Simulation summary

PBEsol+DMFT predicts that MgMn2P2 in P-3m1, No. 164 has a largest lasting magnetic moment of any d shell in the paramagnetic regime of 1.174 Bohr magnetons, a largest instantaneous d-shell magnetic moment of 2.224 Bohr magnetons and a quasiparticle mass enhancement factor m*/m_b of 2.383. r2SCAN+D3(BJ) predicts that Sn3GeS2Se6 in Pm has a V/N of 25 A^3/atom. PET-OMAD-S (machine-learned potential) predicts that ScZrV2Sb2 in I4mm, No. 107 has a polycrystalline shear modulus in the Voigt-Reuss-Hill approximation of 44.74 GPa, a polycrystalline Young's modulus (Hill) of 119.4 GPa, a single-crystal elastic constant C11 of 142.5 GPa, a single-crystal elastic constant C12 of 114.4 GPa, a single-crystal elastic constant C13 of 96.40 GPa and a single-crystal elastic constant C33 of 183.3 GPa. r²SCAN gives MnHgCl2 in C2/m, No. 12 a ΔH_f of -1.2 eV/atom. r²SCAN gives Ca6SeTe5 in C2/m, No. 12 (remark: doubtful) an average electron effective mass of 0.37 m0. mBEEF predicts that LaYO3 in P-3m1, No. 164 (uniaxial strain ε = +1% along [0001]) has a calculated E_g (direct) of 4.711 eV. r²SCAN predicts that BaPdSn in P6_3/mmc, No. 194 (remark: without LO-TO splitting) has a maximum zone-center phonon frequency (no LO-TO splitting) of 175 1/cm. r2SCAN+rVV10 predicts that cristobalite-type AlPO4 in I-4 has a V/N of 15 A^3/atom. In the lab, AlPO4 (P3121) shows a volume of 12.86 Å³/atom (diffraction). PBEsol predicts that W3MoN4 in Pm has an elastic Debye temperature θ_D of 365.1 K. DD-r2SCANH predicts that PdPbCl6 in R-3m, No. 166 has a calculated E_g (direct) of 2.251 eV. r2SCAN+SOC predicts that Sr2CdAu in Amm2, No. 38 (constrained to the Sr2MgAu lattice) has a calculated band gap E_g of 0.0 eV. r2SCAN+rVV10 predicts that K2LaRuO6 in Fm-3m, No. 225 (remark: doubtful: it includes the strain energy of another functional's geometry) has a ΔH_f of -2.0 eV/atom.